| Formula | Symmetry | Case | experiment | Method | Remark | Result |
|---|---|---|---|---|---|---|
| MgCdZnO3 | P-3m1 | -2% uniaxial strain along [0001] | - | r2SCAN meta-GGA | without LO-TO splitting | top zone-centre optical mode 616 cm^-1 |
| B2 RuSi | - | +3.38% shear strain between [110] and [001] | unstrained RuSi (P213): band gap = 0.31 eV (activated resistivity) | GW (G0W0 from PBEsol) | - | theoretical energy gap 0.00 eV |
| C1 In1 Mo1 Ti1 | P-6m2, no. 187 | - | - | HSE06 hybrid DFT | - | electronic density of states near the Fermi level (within about 0.2 eV) 0.337 states/eV per atom |
| Se1 Te1 Ti3 | Cmcm, no. 63 | - | - | DFT-LDA | - | electronic density of states near the Fermi level (within about 0.4 eV) 0.783 states/eV per atom; Γ-point frequency of the computational cell's topmost phonon branch 316.5 cm^-1 |
| Ca3IrAl3Si2 | P-62m | - | - | r2SCAN meta-GGA | - | resistivity ρ at 300 K 54.6 μΩ·cm |
| Ag2 Au2 O4 Pb1 Sn1 | C2, no. 5 | +0.5% biaxial strain in the (001) plane | - | PET-MAD-S 1.6 (machine-learned potential) | - | average volume per atom 17.4 Å³ per atom |
| ordered Ga<sub>0.5</sub>Al<sub>0.5</sub>P<sub>0.5</sub>As<sub>0.5</sub> | R3m, no. 160 | - | - | SCAN+rVV10 | - | average volume per atom 21.4 Å³ per atom |
| B2 C1 Rh2 Y1 | I4/mmm, no. 139 | - | - | PBEsol+DMFT | - | largest lasting magnetic moment of any d shell in the paramagnetic regime 0.054 μB; instantaneous d-shell moment (maximum over sites) 1.227 μB; mass enhancement factor 1.060 |